[DFT-r2SCAN] GaSbO4·H2O (P-1): formation energy per atom = -1.4 eV/atom
[r2SCAN+rVV10] delafossite AgScO2 (R-3m): average volume per atom = 14 A^3/atom
[DFT-r2SCAN] Mg6SiO8 (No. 225): K_0 = 159 GPa
[DFT-r2SCAN] NaCl-type InP: crystallographic density D_x = 5.84 g cm⁻³, ΔE vs. competing phases = 277 meV atom⁻¹, cohesive energy (E_coh) = 2.99 eV/atom, density of states at the Fermi energy = 0.56 per eV per atom; vs measured: InP (F-43m): cohesive energy = 3.36 eV per atom (atomisation enthalpy); InP (cubic -43m, F-43m): density = 4787 kg/m³, or 4.787 g/cm³
[DFT-r2SCAN] wadeite-type K2HfSi3O9: r2SCAN high-frequency relative permittivity = 2.67
[DFT-r2SCAN] Mn2Ga3 (No. 83): magnetic moment per atom = 0.0 μB/atom
[DFT-r2SCAN] SrAlSiH (No. 156): G-modulus = 44 GPa, Young's modulus E = 105 GPa
[DD-r2SCANH with spin-orbit coupling] Ba2AlSbS5 (Pnma): calculated band gap = 3.8 eV; vs measured: band gap = 2.57 eV (powder, 295 K, diffuse reflectance)
[r2SCAN+rVV10] NaAcS2 (No. 141), (001) surface plane: VBM depth below vacuum = 4.7 eV
[DFT-r2SCAN] Zn2TiO4 (No. 95): magnetic moment per atom = 0.0 μB/atom
[DFT-r2SCAN] Sr2La2O5 (Cmce), (110) surface: E_surf = 0.9 J m-2
[DFT-HSE06] AlSiO3 (No. 162): calculated band gap = 6.8 eV
[DFT-HSE06] Ba4Ga2O7 (No. 14): calculated minimum direct band gap = 5.19 eV
[r2SCAN+rVV10] Hg2Cd2ZnSe5 (No. 5): average volume per atom = 27 A^3/atom
[DFT-r2SCAN] Re2C (No. 194): formation energy per atom = -0.1 eV/atom
[DFT-HSE06] AlCrSbO6 (No. 102): formation energy per atom = -2.1 eV/atom